## Al2Ni2O5 (#2)
r2SCAN+U results
formation energy: -2.42 eV atom⁻¹

## GaSmRbH7 (#139)
r2SCAN meta-GGA results
cell volume per atom: 16.7 Å3/atom

## cubic tricesium antimonide
r2SCAN+rVV10 results
calculated minimum direct band gap: 1.47 eV
measured: Cs3Sb (alloy, Fd-3m): band gap 1.6 eV (300 K)

## CuCo2Fe (#129)
r2SCAN meta-GGA results
incompressibility: 187 GPa

## D022-TiGa3 (I4/mmm), no spin
r2SCAN meta-GGA results
formation energy: -0.40 eV atom⁻¹

## GaBeSiP3 (#9)
r2SCAN+rVV10 results
ρ_calc: 3.12 g/cm³
energy relative to competing phases: 17 meV/atom
atomization energy per atom: 4.19 eV atom⁻¹

## FeNb2 (101) (#139)
DFT (PBEsol) results
work function φ: 3.26 eV

## PrEuTiO4 (P21)
r2SCAN+U results
remark: 4f levels left out
calculated electronic band gap: 0.15 eV

## TlTeF5 (#62)
r2SCAN+rVV10 results
incompressibility: 24 GPa

## Ga4Cu3Cr3V9SiC4 (#146), no spin
r2SCAN meta-GGA results
ρ_calc: 7.03 g/cm³
atomization energy per atom: 4.95 eV atom⁻¹
density of states at the Fermi level: 0.508 per eV per atom

## pyrite iron disulphide
r2SCAN meta-GGA results
calculated minimum direct band gap: 0.98 eV

## CrBa3S5 (#193)
r2SCAN meta-GGA results
net magnetic moment μ: 0.00 μ_B/atom